tetragonal H2 Pd1 Rh2 (space group I-4m2, No. 119)
functional: DFT (r2SCAN)
largest atom-resolved magnetic moment: 0.62 μ_B
spontaneous magnetization: 0.38 T
absolute value of the spin polarization at E_F: 29 %
energy advantage of parallel spin alignment over the best alternative arrangement: 18.2 meV per magnetic atom

wolframite-type iron orthovanadate
functional: r2SCAN+U
largest atom-resolved magnetic moment: 3.91 μ_B
spontaneous magnetization: 0.00 T
energy advantage of parallel spin alignment over the best alternative arrangement: -28 meV per magnetic atom
expt.: FeVO4 (P-1): ordered moment 4.51 μB (for Fe, the largest of three sites, along the ellipse's major axis, at 2 K, by neutron diffraction)

Mg2Mn3Se3S2 (space group I4/mmm)
functional: DFT (r2SCAN)
largest atom-resolved magnetic moment: 4.36 μ_B
spontaneous magnetization: 0.00 T
energy advantage of parallel spin alignment over the best alternative arrangement: -81 meV per magnetic atom

Cs2KCoF6 (space group Fm-3m)
functional: r2SCAN+U
remark: the magnetic order is undecided
largest atom-resolved magnetic moment: 3.16 μ_B
spontaneous magnetization: 0.26 T
energy advantage of parallel spin alignment over the best alternative arrangement: 0.0 meV per magnetic atom

orthorhombic Fe1 Rb1 S2 (space group Immm, No. 71)
functional: r2SCAN+rVV10
largest atom-resolved magnetic moment: 3.21 μ_B
spontaneous magnetization: 0.00 T
energy advantage of parallel spin alignment over the best alternative arrangement: -555 meV per magnetic atom
expt.: Fe1 Rb1 S2 (C2/c): ordered moment 1.83 μB (for Fe, moment slightly tilted from chain axis)

tetragonal Ba1 Co2 Se8 Ta8 (space group P4_2/m, No. 84)
functional: DFT (PBEsol)
remark: the magnetic order is undecided
largest atom-resolved magnetic moment: 0.07 μ_B
spontaneous magnetization: 0.01 T
absolute value of the spin polarization at E_F: 0.0 %
energy advantage of parallel spin alignment over the best alternative arrangement: 0.0 meV per magnetic atom

rhombohedral Ca2 Co1 Mn1 O6 (space group R-3, No. 148)
functional: r2SCANh
largest atom-resolved magnetic moment: 2.52 μ_B
spontaneous magnetization: 0.00 T
energy advantage of parallel spin alignment over the best alternative arrangement: -6 meV per magnetic atom

hexagonal C1 Si3 V2 Zr3 (space group P6_3/mcm, No. 193)
functional: DFT (r2SCAN)
largest atom-resolved magnetic moment: 1.10 μ_B
spontaneous magnetization: 0.00 T
absolute value of the spin polarization at E_F: 0.0 %
energy advantage of parallel spin alignment over the best alternative arrangement: -18 meV per magnetic atom

tetragonal Nb2 Te1 (space group P4/nmm, No. 129)
functional: DFT (r2SCAN)
remark: the magnetic order is undecided
largest atom-resolved magnetic moment: 0.06 μ_B
spontaneous magnetization: 0.01 T
absolute value of the spin polarization at E_F: 14 %
energy advantage of parallel spin alignment over the best alternative arrangement: 0.0 meV per magnetic atom

tetragonal Na1 Sb1 Ti1 (space group P4/nmm, No. 129)
functional: DFT (PBE)
largest atom-resolved magnetic moment: 0.62 μ_B
spontaneous magnetization: 0.14 T
absolute value of the spin polarization at E_F: 3 %
energy advantage of parallel spin alignment over the best alternative arrangement: 1 meV per magnetic atom

tetragonal Ir2 Li2 Mg1 (space group I4/mmm, No. 139)
functional: r2SCAN+rVV10
remark: the magnetic order is undecided
largest atom-resolved magnetic moment: 0.17 μ_B
spontaneous magnetization: 0.05 T
absolute value of the spin polarization at E_F: 10 %
energy advantage of parallel spin alignment over the best alternative arrangement: 0.8 meV per magnetic atom

Cs8Au3 (space group Pm-3m)
functional: DFT (r2SCAN)
largest atom-resolved magnetic moment: 0.06 μ_B
spontaneous magnetization: 0.04 T
absolute value of the spin polarization at E_F: 17 %

monoclinic Mn1 Ni1 O6 Tl2 (space group P2_1/m, No. 11)
functional: r2SCAN+U
largest atom-resolved magnetic moment: 2.74 μ_B
spontaneous magnetization: 0.00 T
energy advantage of parallel spin alignment over the best alternative arrangement: -8 meV per magnetic atom

orthorhombic B4 Th1 V1 (space group Cmmm, No. 65)
functional: DFT (r2SCAN)
largest atom-resolved magnetic moment: 0.99 μ_B
spontaneous magnetization: 0.00 T
absolute value of the spin polarization at E_F: 0.0 %
energy advantage of parallel spin alignment over the best alternative arrangement: -58 meV per magnetic atom

tetragonal Ag1 Au1 Mn3 (space group I4mm, No. 107)
functional: DFT (r2SCAN)
largest atom-resolved magnetic moment: 4.13 μ_B
spontaneous magnetization: 0.00 T
absolute value of the spin polarization at E_F: 0.0 %
energy advantage of parallel spin alignment over the best alternative arrangement: -256 meV per magnetic atom

PrNiO3 (space group R-3c)
functional: DFT (r2SCAN)
remark: 4f moments left out
largest atom-resolved magnetic moment: 0.98 μ_B
spontaneous magnetization: 0.21 T
absolute value of the spin polarization at E_F: 100 %
energy advantage of parallel spin alignment over the best alternative arrangement: 16 meV per magnetic atom